DFT results

At the HSE level, the Au_{Ge} defect in Ti5Ge3 [P63/mcm] (1 in 12) shows a substitution energy of 1.65 eV.

At the DFT-LDA level, MnCrPt6 [P4/mmm] shows a density of states within about 0.4 eV of the Fermi level of 1.002 states/eV per atom, a spin polarisation near the Fermi level of 53.40 %, a largest spin moment on one atom of 3.636 μB, an orbital moment of the most magnetic element of 0.054 μB and an energy of mixing from MnPt3 and CrPt3 in the Pm-3m structure of 4.871 meV/atom.

At the r²SCAN level, Be substituting for Ni in 2H-BaNiO3 [P63/mmc] (1 in 6) (remark: doubtful: the result may have an error that comes from the set-up or the analysis) shows a mean distance from the doped site to its 6 nearest neighbours of 1.867 Å.

According to GGA-PBEsol, V substituting for Mo (next to 4 Mo and 4 Nb) in Nb7Mo5 [Cmmm] (1 in 10) has a density of states within about 0.4 eV of the Fermi level of 0.897 states/eV per atom.

According to r²SCAN, the Ge_{Si} defect (3-fold site) in Hf2Ni2Si3 [P21/m] (1 in 12) has a density of states within about 0.4 eV of the Fermi level of 0.386 states/eV per atom.

At the HSE level, Ga2AsBi [I-42d] shows a computed gap between filled and empty levels of 0.075 eV.

At the r²SCAN level, Zr2PtNi2 [P4/mbm] shows a formation energy of -0.73 eV/atom.

According to MACE-MPA-0 (machine-learned potential), ZrTiSe2S2 [P2/m] (remark: doubtful: it includes the strain energy of another functional's geometry) has a formation energy of -1.30 eV/atom.

At the RS-DDH level, La2C2N4ClF [Pm] shows a computed band gap of 5.10 eV.

According to AM05, Ir3Ga2Al [P4/mmm] (remark: doubtful: the average over energy may be far from the value at the Fermi level itself, and can even change the other way) has a density of states within about 0.4 eV of the Fermi level of 0.396 states/eV per atom.

According to r²SCAN, a neutral Al vacancy in TiAl [I41/amd] (36-atom cell) has a density of states within about 0.4 eV of the Fermi level of 0.700 states/eV per atom.

At the BEEF-vdW level, V5GaAl2(100) [I4/mmm] (3.7 Å film) shows a work function of 4.48 eV.

According to GGA-PBEsol, the Ru_{V} defect in AlB2-type VB2 [P6/mmm] (1 in 8) has a lattice constant a of 2.990 Å, a lattice constant c of 3.017 Å, a mean distance from the doped site to its 12 nearest neighbours of 2.324 Å and a change in volume per atom of 1.426 %.

At the r²SCAN level, Li2TlAsS4(100) [I-42m] (16.5 Å film) shows a computed band gap of 1.80 eV.

At the DD-r2SCANH level, Gd3YO6 [R-3] shows a computed widest gap near the Fermi level of 6.296 eV, a computed gap between filled and empty levels of 6.296 eV and a largest spin moment on one atom of 6.944 μB.

According to DFT-LDA, LaCoC2 [Amm2] has a density of states within about 0.4 eV of the Fermi level of 0.462 states/eV per atom.

According to r²SCAN, Pb3SnO6 [R-3] has an electron effective mass of 2.38 m_e.

According to r2SCAN+D3(BJ), the Se_{Sb} defect in rhombohedral Sb2Te3 [R-3m] (1 in 14) has a computed widest gap near the Fermi level of 0.371 eV and a computed gap between filled and empty levels of 0.000 eV. Measurements on undoped Sb2Te3 (R-3m) find a band gap of 0.28 eV.

At the r²SCAN level, Rh3CuGa4 [I4/mmm] shows a formation energy of -0.53 eV/atom.

At the HISS+SOC level, the (11-20) surface of La2NiCuGe2 [P-6m2] (4.2 Å film) shows a computed band gap of 0.00 eV.

At the r²SCAN level, CsLiCdO2(010) [P-1] (5.6 Å film) shows a surface energy of 0.56 J/m2.

According to rev-vdW-DF2, SiSTe [P21/c] has an onset of strong absorption (10 per μm) of 2.232 eV, a reflectance at 589 nm of 30.42 %, a refractive index at 589 nm of 3.426, an extinction coefficient at 589 nm of 0.325, a refractive index at 193 nm of 2.021 and an extinction coefficient at 193 nm of 1.817.

According to GGA-PBEsol, V5PtC2 [Immm] has an elastic Debye temperature of 479.8 K.

At the HSE level, Ge substituting for W in ZnWO4 [P2/c] (1 in 4) shows a computed gap between filled and empty levels of 2.151 eV, a net spin moment of the cell of 2 μB and a largest spin moment on one atom of 0.735 μB.